{"formula": "Mg3B4", "sg": "#194", "xc": "r2SCAN", "average volume per atom [A^3/atom]": 11.3}
{"formula": "L21 Ru2HfAl", "xc": "r2SCAN", "enthalpy of formation [eV atom⁻¹]": -0.79}
{"formula": "Lu2Ti3O7S2", "sg": "#11", "xc": "HSE06", "theoretical minimum direct band gap [eV]": 1.87, "theoretical band-gap energy (incl. SOC) [eV]": 1.81, "crystal density [g cm⁻³]": 5.07, "decomposition energy (negative if stable) [meV per atom]": 25}
{"formula": "AcSnGe", "sg": "#65", "xc": "r2SCAN", "crystal density [g cm⁻³]": 7.72, "decomposition energy (negative if stable) [meV per atom]": 23, "cohesive energy [eV atom⁻¹]": 4.22, "Fermi-level density of states [per eV per atom]": 0.66}
{"formula": "HgIn2Se4", "sg": "I-4", "xc": "r2SCAN+rVV10", "average volume per atom [A^3/atom]": 28.6, "measured": "volume = 28.00 Å³/atom (diffraction)"}
{"formula": "Ta2IrPtGaGe", "sg": "#160", "xc": "r2SCAN", "theoretical E_gap [eV]": 1.19}
{"formula": "Li4Sr3Si2N6", "sg": "#12", "xc": "r2SCAN", "modulus of rigidity [GPa]": 67, "modulus of elasticity [GPa]": 164}
{"formula": "Mg3Sc2N4", "sg": "#164", "xc": "r2SCAN", "average volume per atom [A^3/atom]": 11.9}
{"formula": "Al2Cr2Te5", "sg": "#194", "xc": "r2SCAN+rVV10", "remark": "the magnetic order is undecided", "max. atomic moment [μB]": 3.74, "magnetic polarization J [T]": 0.00, "absolute spin polarisation at the Fermi level [%]": 0.00, "ferromagnetic stabilization energy relative to the lowest competing magnetic order [meV per magnetic atom]": -1}
{"formula": "AgCu9Be5Si5Te20", "sg": "#82", "case": "(310) surface plane", "xc": "r2SCAN+rVV10", "remark": "may be polar", "surface energy γ [J/m2]": 0.57}
{"formula": "WCoSi", "sg": "#62", "xc": "r2SCAN", "enthalpy of formation [eV atom⁻¹]": -0.30}
{"formula": "YAM (Y4Al2O9)", "xc": "r2SCAN", "enthalpy of formation [eV atom⁻¹]": -3.70}